Na2H2ClF3 (#6) by sX-LDA => calculated direct band gap 5.523 eV
m-hafnium dioxide, external pressure of 6 GPa by WC => calculated direct band gap 4.250 eV; vs observed: HfO2 (monoclinic, P21/c) at ambient pressure: smallest direct gap 5.61 eV (powder, 300 K, diffuse reflectance)
beta-cristobalite silicon(IV) oxide (#122), +4.5% (100) biaxial strain by DD-RSH-CAM => calculated direct band gap 10.69 eV; vs observed: unstrained SiO2 (P42/mnm): optical gap 8.75 eV (single crystal, 290 K, optical absorption threshold)
Be2CdZn2S5 (#160) by HSE06 => calculated direct band gap 3.222 eV
AsNO (#9), lattice fixed to that of PNO by GW (G0W0@r2SCAN) => calculated direct band gap 5.691 eV
PbCd3TeSSe2 (#8) by PBEsol+D3(BJ) => calculated direct band gap 1.506 eV
GaAl2N3 (#186), external pressure of 16 GPa by M06-SX => calculated direct band gap 5.604 eV; vs observed: GaAl2N3 (alloy, P63mc): band gap 4.87 eV (film, optical transmittance and reflectance)
MgS2 (#205), +1% (001) biaxial strain by r2SCAN0 => calculated direct band gap 4.728 eV